Simulation summary

1. PtPdAuCd (space group P2/m), -1.5% biaxial strain in the (001) plane: PET-OMat-S (machine-learned potential) V/N 16.8 Å³ per atom
2. HfSnSe4 (space group P4/mmm), under 2 GPa: PBE V/N 24.4 Å³ per atom
3. Ti3V2N5 (space group R-3m), under 15 GPa: MACE-MPA-0 (machine-learned potential) V/N 8.7 Å³ per atom
4. selenium (Se) (space group Pm-3m): r2SCAN V/N 22.3 Å³ per atom [experiment: Se (P21/c): volume = 29.81 Å³/atom (299 K, diffraction)]